Calculated properties

AlB2N3 (P3m1) (at 3 GPa) was studied in vdW-DF2, where its volume equals 7.6 Å³ per atom.
tetragonal SrCoGa (#129) was studied in PBEsol, where its near-Fermi-level density of states (DOS, window half-width ≈ 0.2 eV) equals 0.437 states/eV per atom, its GH equals 25.60 GPa, its Young's modulus (Voigt–Reuss–Hill average) equals 61.60 GPa, its elastic modulus C11 equals 119.0 GPa, its elastic modulus C12 equals 28.18 GPa and its elastic modulus C13 equals 20.42 GPa.
monoclinic Mg4Pd6SbAs (#12) was studied in SevenNet-l3i5 (machine-learned potential), where its enthalpy of formation equals -0.64 eV per atom.
monoclinic ZnCdSSe (#8) (pressurized to 0.5 GPa) was studied in MS-PBEl (remark: doubtful: the cell isn't fully relaxed), where its volume equals 24.3 Å³ per atom.
Within r²SCAN, monoclinic ordered TaGe0.25Sn0.75 (#8) is found to have an enthalpy of formation of 0.25 eV per atom.
tetragonal Y3LuZn2In2 (#115) was studied in PET-OMat-S (machine-learned potential), where its GH equals 28.64 GPa, its Young's modulus (Voigt–Reuss–Hill average) equals 74.03 GPa, its highest Γ-point phonon frequency of the simulation cell equals 183.1 cm-1, its energy relative to the composition-weighted average of Y2ZnIn and Lu2ZnIn in their Fm-3m forms equals 1.491 meV/atom, its ν_VRH equals 0.293 and its longitudinal sound velocity vl (polycrystalline) equals 3.788 km/s.
Ag4TiTe2S2 (C2) was studied in B3LYP+SOC, where its volume equals 28.0 Å³ per atom.
Within PBEsol, rhombohedral MgBi2ZrO6 (#148) is found to have a calculated lowest direct bandgap of 2.576 eV.
tetragonal CoNi2Ge3 (#123) was studied in r²SCAN, where its lowest ω_opt(Γ) (< 0 if imaginary) equals 56.09 cm-1.
Mg3RhAl3Si2 (P-62m) was studied in r²SCAN, where its bulk resistivity at room temperature equals 17.9 uOhm cm.
Within optPBE-vdW, CaMg2As2O8 (P-3) is found to have a volume of 15.2 Å³ per atom.
trigonal In3AlN3P (#156) was studied in HSE06, where its volume equals 16.5 Å³ per atom.
In4NPSbAs (I-4) was studied in LDA, where its highest Γ-point phonon frequency of the simulation cell equals 494.6 cm-1 and its energy relative to the composition-weighted average of In4NPAs2 and In4NPSb2 in their I-4 forms equals -3.913 meV/atom.
Sc6Bi2SbS3 (C2/m) was studied in PBEsol, where its near-Fermi-level density of states (DOS, window half-width ≈ 0.4 eV) equals 0.537 states/eV per atom, its GH equals 44.09 GPa, its Young's modulus (Voigt–Reuss–Hill average) equals 112.8 GPa, its highest Γ-point phonon frequency of the simulation cell equals 313.5 cm-1, its energy relative to the composition-weighted average of Sc2BiS and Sc2SbS in their R-3m forms equals 1.969 meV/atom and its ν_VRH equals 0.279.
Within MACE-MPA-0 (machine-learned potential), HfPdZn4 (P6/mmm) (remark: without LO-TO splitting) is found to have a highest optical phonon frequency at Γ of 214 cm-1.
cubic CuAg7P4 (#215) was studied in PBEsol, where its volume equals 17.3 Å³ per atom.
monoclinic SbInSe3 (#11) was studied in vdW-DF-cx (remark: doubtful: it includes the strain energy of another functional's geometry), where its enthalpy of formation equals -0.38 eV per atom.
Within r²SCAN, trigonal Li2ZrP2 (#164) is found to have a volume of 17.1 Å³ per atom.
Within HSE03, AgLa (Pm-3m) is found to have a near-Fermi-level density of states (DOS, window half-width ≈ 0.2 eV) of 0.767 states/eV per atom and an average electron speed at the Fermi level of 5.835 10⁵ m/s.
Within PBEsol, tetragonal Mg2PbZnSe4 (#121) is found to have a Debye temperature ΘD from the average sound velocity of 136.0 K.
monoclinic InAt3 (#12) was studied in BEEF-vdW, where its enthalpy of formation equals -0.62 eV per atom.
hexagonal Sc2AsTe (#194) was studied in r²SCAN, where its enthalpy of formation equals -1.57 eV per atom.
trigonal Hf5S3Se5Te2 (#156) (+3% biaxial strain parallel to (0001)) was studied in rVV10, where its lowest ω_opt(Γ) (< 0 if imaginary) equals 11.93 cm-1.
AlB2-type VB2 (P6/mmm) was studied in HISS+SOC, where its near-Fermi-level density of states (DOS, window half-width ≈ 0.4 eV) equals 0.264 states/eV per atom.
Within r²SCAN, tetragonal PbSe2 (#140) (remark: without LO-TO splitting) is found to have a highest optical phonon frequency at Γ of 271 cm-1.
monoclinic CsNaGe2F6 (#6) was studied in HSE06, where its volume equals 24.7 Å³ per atom.
Within SOGGA11-X, Hg2STe (P-4m2) (+3% biaxial strain in the (001) plane) is found to have a volume of 32.0 Å³ per atom.
L12 TiIr3 (Pm-3m) (at 2 GPa) was studied in HSE06, where its volume equals 14.0 Å³ per atom. Experimentally, TiIr3 (Pm-3m) at ambient pressure has a volume of 14.36 Å³/atom (diffraction).
Within vdW-DF3-opt2, tetragonal ZrTi2AgN (#123) is found to have a near-Fermi-level density of states (DOS, window half-width ≈ 0.4 eV) of 0.821 states/eV per atom.
trigonal CaMn2As2 (#164) (+2% biaxial strain parallel to (0001)) was studied in SevenNet-l3i5 (machine-learned potential) (remark: not the ground state), where its energy difference ΔE with respect to the unstrained lattice equals 4.754 meV/atom and its average of the two in-plane principal stresses (tension taken as positive) equals 1.832 GPa.
Within PBEsol, rhombohedral CoNi2Pd (#166) is found to have a volume of 11.6 Å³ per atom.
Within PET-MAD-S 1.6 (machine-learned potential), rhombohedral In2Ga2AlAs5 (#160) is found to have a bulk modulus B of 60 GPa.